DFT results

- ZnTe (P63/mmc): PBEsol volume 22.9 Å3/atom [experimental value: ZnTe (F-43m): volume 28.22 Å³/atom (diffraction)]
- delafossite CuAlO2 (R-3m), +1% uniaxial strain along [1-100]: r2SCAN volume 10.0 Å3/atom [experimental value: unstrained CuAlO2 (R-3m): volume 10.04 Å³/atom (diffraction)]
- HgMgCd4Se4Te2 (Pmm2, orthorhombic), at 1.5 GPa: r2SCAN volume 29.7 Å3/atom
- cubic BaFeO3 (Pm-3m), -1.2% uniaxial strain along [111]: PBEsol volume 11.8 Å3/atom [experimental value: unstrained BaFeO3 (R3m): volume 13.08 Å³/atom (293 K, diffraction)]